Computed values

Ti3TeO5 (P31m) / GFN1-xTB (tight binding) (remark: doubtful: it relaxed to a cell whose proportions differ from the given one's by over 8%) / calculated lowest direct bandgap 0.533 eV
Heusler Co2GaMn (Fm-3m), (111) biaxial strain, ε = +2% / DFT-PBEsol / D(E) averaged from about 0.2 eV below to about 0.2 eV above E_F 0.600 states/eV per atom / mean Fermi velocity ⟨v_F⟩ 1.867 10⁵ m/s / spin polarization near E_F 69.66 % / largest on-site spin moment 2.688 μ_B / strain-induced change in total energy 13.04 meV atom⁻¹ / average in-plane normal stress (+ tensile, − compressive) 8.941 GPa [lab value: unstrained Co2GaMn (L21, Fm-3m): ordered moment 3 μB (for Mn)]
Cu5Sn (R32) / AM05 / D(E) averaged from about 0.2 eV below to about 0.2 eV above E_F 0.289 states/eV per atom
NiSiO3 (R-3), -2.25% uniaxial strain along [0001], other dimensions held / PBEsol+DMFT / largest screened d-shell local moment in the paramagnetic phase 1.877 μ_B / maximum equal-time d-shell moment 1.909 μ_B
BLiMgN2 (I-4m2) / DFT-HSE06 / calculated lowest direct bandgap 4.628 eV
CuHfMgRu (F-43m) / BEEF-vdW / lowest optical-branch frequency at the BZ center (negative for an imaginary mode) 141.0 cm^-1
AuLiY (Cm) / PET-MAD-S 1.6 (machine-learned potential) / atomic volume 20.5 Å³ per atom
Cd2FN (I41/amd) / PET-MAD-S 1.6 (machine-learned potential) (remark: without LO-TO splitting) / highest optical phonon frequency at Γ 434 cm^-1
Ag2AlInS2Se2 (C2) / DFT-r2SCAN (remark: without LO-TO splitting) / highest optical phonon frequency at Γ 423 cm^-1
CsH2I4Rb (I422) / MS0 / atomic volume 41.7 Å³ per atom
CGaW2 (P63/mmc), external pressure of 6 GPa / optB88-vdW / atomic volume 13.3 Å³ per atom
CHfNb (R3m), fixed TiNbC cell / DFT-PBEsol (remark: without LO-TO splitting) / highest optical phonon frequency at Γ 706 cm^-1
CSiSn (P-3m1), -1.5% [1-100] uniaxial strain / DFT-PBEsol (remark: without LO-TO splitting) / highest optical phonon frequency at Γ 838 cm^-1
MgO2V (C2/m), +1% [100] uniaxial strain / AM05+SOC / largest on-site spin moment 2.252 μ_B / largest single-atom μ_orb (magnitude) 0.032 μ_B
F8MgY2 (C2/m) / r2SCAN+D3(BJ) / calculated lowest direct bandgap 8.228 eV
AlN (R3m), -1.6% uniaxial strain along [0001] / PBEsol+D3(BJ) / calculated lowest direct bandgap 4.331 eV [lab value: AlN (F-43m): smallest direct gap 5.93 eV (film, spectroscopic ellipsometry)]